Computed values

crystal	space group	case	theory	remark	result	observed
InGaSSe	P63mc	-	HSE06+D3(BJ)	-	formation energy from the elements -0.65 eV atom⁻¹	-
ordered HgSe₀.₂₅Te₀.₇₅	P3m1, trigonal	-	Stillinger-Weber (force field)	-	mean atomic volume 32.2 Å³/atom	-
Ga₄SSe₂Te	Cm, monoclinic	-	HSE06+D3(BJ)	-	mean atomic volume 24.2 Å³/atom	-
As₂Ga₄InSb₃	Imm2, orthorhombic	-1% biaxial strain in the (001) plane	DFT (r2SCAN)	-	lowest zone-center optical phonon frequency (negative if imaginary) 41.92 cm^-1	-
CoFeTa₄	I422, tetragonal	-	SevenNet-0 (machine-learned potential)	-	arithmetic mean of the Voigt and Reuss shear moduli 44.52 GPa; polycrystalline Young's modulus (Hill) 125.4 GPa; elastic stiffness coefficient c11 275.7 GPa; elastic stiffness coefficient c12 207.5 GPa; elastic stiffness coefficient c13 194.7 GPa; elastic stiffness coefficient c33 311.7 GPa	-
BaRh2AsP	I4mm	-	DFT-PBEsol	-	mean atomic volume 19.9 Å³/atom	-
orthorhombic indium orthovanadate	-	-0.8% uniaxial strain along [100]	DFT-PBEsol	without LO-TO splitting	highest phonon wavenumber at q = 0 (without LO–TO splitting) 929 cm^-1	unstrained InVO4 (Cmcm): highest zone-centre phonon 918 cm⁻¹ (Raman)
Cs2Pd2PtSe4	Fmmm	+1.5% biaxial strain in the (010) plane, other dimensions held	DFT (r2SCAN)	-	elastic strain energy 1.783 meV per atom; half-trace of the in-plane stress tensor (compression negative) 0.618 GPa	-
MgTi2Pt2	Immm	-	hybrid DFT (HSE06)	doubtful: it includes the strain energy of another functional's geometry	formation energy from the elements -0.80 eV atom⁻¹	-
IMgRbTe	P3m1, trigonal	-	DFT (r2SCAN)	-	mean atomic volume 40.4 Å³/atom	-
AlAu₂GaS₄	I4̄, tetragonal	on the lattice of Ag2AlGaS4	DFT (r2SCAN)	doubtful	mean clamped-ion dielectric constant 7.633; zero-frequency electronic refractive index (directional average) 2.763	-
MgTaZn₂	Fm3̄m, cubic	-	TPSS	-	formation energy from the elements 0.23 eV atom⁻¹	-
Re₄S₄SeTe₃	R3m, rhombohedral	+1% biaxial strain in the (0001) plane, other dimensions held	DFT-PBEsol	without LO-TO splitting	highest phonon wavenumber at q = 0 (without LO–TO splitting) 452 cm^-1	-
AuBa₂In₃	Cm, monoclinic	-	PET-MAD-S 1.6 (machine-learned potential)	-	mean atomic volume 30.7 Å³/atom	-
As₂In₃LiTe₂	P4̄m2, tetragonal	-	PET-OMat-S (machine-learned potential)	-	mean atomic volume 31.7 Å³/atom	-
Sc2NbVSi2	P-4m2	-	hybrid DFT (HSE06)	-	DOS within ~0.4 eV of E_F 0.402 states/eV per atom; spin polarization near the Fermi level 23.09 %	-
HfZr3Au4Al4	Imm2	-	DFT (r2SCAN)	-	density 10.04 g/cm3; lattice constant a 4.346 Å; lattice parameter b 13.63 Å; unit-cell edge length c 7.522 Å; mean interatomic distance between zirconium and its 14 nearest neighbouring atoms 3.096 Å; mean interatomic distance between hafnium and its 14 nearest neighbouring atoms 3.075 Å	-
Al₄B₂Hf₃	R32, rhombohedral	-	DFT-PBEsol	doubtful: the cell and its end members may not have kept one structure	ΔH_mix relative to HfB₂ (P6/mmm) and HfAl₂ (P6/mmm) 364.6 meV per atom	-
K2PdSe2	Immm	-	HSE06@PBE	-	calculated direct band gap 2.384 eV	-
ordered Mg₀.₄Zn₀.₆S	I4/mmm, tetragonal	-	DFT-PBEsol	-	calculated direct band gap 1.216 eV	-
CdMgTe₄Zn₂	I4̄2m, tetragonal	-	DFT-PBEsol	without LO-TO splitting	highest phonon wavenumber at q = 0 (without LO–TO splitting) 266 cm^-1	-
B3AlP3As	Pmm2	-	PBEsol+D3	doubtful: it includes the strain energy of another functional's geometry	formation energy from the elements -0.23 eV atom⁻¹	-
aluminum orthoarsenate	Cmcm, orthorhombic	-	DFT (r2SCAN)	doubtful	reciprocal of the direction-averaged inverse hole effective mass 2.722 m₀	-
cubic rhenium(VI) oxide	-	at 3 GPa	DFT (LDA)	-	DOS within ~0.2 eV of E_F 0.210 states/eV per atom; mean Fermi velocity ⟨v_F⟩ 9.014 10⁵ m/s; ħω_p (directional average) 5.869 eV; direction-averaged resistivity scaling figure of merit (ρ_0λ) 12.85 10⁻¹⁶ Ω m²	ReO3 (Pm-3m) at ambient pressure: plasma energy 5.5 eV